Simulation summary

Ni$_9$O$_{10}$ in #2, (1-11) facet, outermost layer O, subsurface Ni, O, Ni, O and Ni, from the bulk band edges by r2SCAN+U => electron affinity 5.15 eV
Mg$_2$OSe in #59, selenium monovacancy (V$_{Se}$), in the growth limit that most favours this defect by r2SCAN with HSE06 band edges => formation energy with the Fermi level at midgap 1.04 eV
Al$_2$C$_3$N$_6$ in #167, (11-20) facet, outermost layer CN$_4$, subsurface 2 C, from the bulk band edges by r2SCAN => ionization potential 7.69 eV
antipolar orthorhombic hafnium dioxide by r2SCAN => calculated direct gap E$_g$^dir 5.00 eV, calculated band-gap energy (incl. SOC) 4.82 eV [observed: HfO2 (amorphous): band gap = 5.7 eV (electron energy loss spectroscopy); HfO2 (monoclinic, P21/c): smallest direct gap = 5.61 eV (powder, 300 K, diffuse reflectance)]